Mg4Nb2O9 (P-3c1): calculated and measured properties

Volume
- calculated, revPBE+D3: 10.78 Å³/atom
- calculated, PBE+D3: 10.8 Å³/atom
- calculated, hybrid DFT (HSE06): 10.72 Å³/atom
- calculated, DFT (LDA): 10.41 Å³/atom
- calculated, HSEsol: 10.51 Å³/atom
- calculated, DFT-PBE: 11.07 Å³/atom
- calculated, RPBE: 11.39 Å³/atom
- calculated, MACE-MPA-0 (machine-learned potential): 11.28 Å³/atom
- calculated, BLYP: 11.31 Å³/atom
- calculated, PBE0: 10.72 Å³/atom
- calculated, B3LYP: 10.95 Å³/atom
- calculated, DFT-PBEsol: 10.75 Å³/atom
- calculated, revPBE: 11.32 Å³/atom
- calculated, DFT (r2SCAN): 10.76 Å³/atom
- lab: 10.79 Å³/atom (diffraction)

Static dielectric constant
- calculated, DFT (r2SCAN): 13.2
- calculated, r2SCANh: 12.9
- calculated, revPBE: 15.5
- calculated, r2SCAN+D3: 12.9
- calculated, HSEsol: 12.8
- calculated, DFT (LDA): 13.2
- calculated, HSE06+D3: 12.5
- calculated, r2SCAN0: 12.5
- calculated, PBE0: 13.3
- calculated, revPBE+D3: 13.7
- calculated, hybrid DFT (HSE06): 13.4
- calculated, DFT-PBE: 14.8
- calculated, B3LYP: 14
- calculated, DFT-PBEsol: 13.8
- lab: 11 (ceramic, microwave frequency)

Formation energy
- calculated, r2SCAN+D4: -3.049 eV/atom
- calculated, HSE06+D3: -2.888 eV/atom
- calculated, the RPA on formation and cohesion (on r2SCAN's orbitals): -2.98 eV/atom
- calculated, PBE0: -2.859 eV/atom
- calculated, RPBE: -2.569 eV/atom
- calculated, MACE-MPA-0 (machine-learned potential): -2.845 eV/atom
- calculated, hybrid DFT (HSE06): -2.84 eV/atom
- calculated, revPBE: -2.581 eV/atom
- calculated, DFT-PBE: -2.731 eV/atom
- calculated, r2SCAN+rVV10: -3.048 eV/atom
- calculated, DFT (LDA): -3.075 eV/atom
- calculated, r2SCAN+D3: -3.034 eV/atom
- calculated, DFT-PBEsol: -2.824 eV/atom
- calculated, DFT (r2SCAN): -3.001 eV/atom
- lab: -4424 kJ/mol, or -3.057 eV/atom (formation enthalpy, powder, DSC heat of reaction of MgO with Nb2O5)

Lattice constant a
- calculated, DFT-PBE: 5.206 Å
- calculated, r2SCAN+D4: 5.147 Å
- calculated, DFT (r2SCAN): 5.158 Å
- calculated, r2SCAN0: 5.126 Å
- calculated, BLYP: 5.237 Å
- calculated, DFT-PBEsol: 5.161 Å
- calculated, hybrid DFT (HSE06): 5.148 Å
- calculated, PBE+D3: 5.168 Å
- calculated, revPBE: 5.243 Å
- calculated, HSEsol: 5.121 Å
- calculated, revPBE+D3: 5.167 Å
- calculated, B3LYP: 5.181 Å
- calculated, DFT (LDA): 5.105 Å
- calculated, PBE0: 5.153 Å
- lab: 5.171 Å (Nb2Mn4O9 type)
- lab: 5.161 Å (diffraction)

Lattice constant c
- calculated, PBE0: 13.99 Å
- calculated, r2SCAN0: 13.92 Å
- calculated, DFT-PBEsol: 13.98 Å
- calculated, DFT (r2SCAN): 14.01 Å
- calculated, DFT-PBE: 14.15 Å
- calculated, DFT (LDA): 13.83 Å
- calculated, r2SCANh: 13.97 Å
- calculated, r2SCAN+D3: 13.95 Å
- calculated, HSE06+D3: 13.85 Å
- calculated, HSEsol: 13.88 Å
- calculated, BLYP: 14.29 Å
- calculated, B3LYP: 14.13 Å
- calculated, revPBE: 14.26 Å
- calculated, hybrid DFT (HSE06): 13.98 Å
- lab: 14.028 Å (diffraction)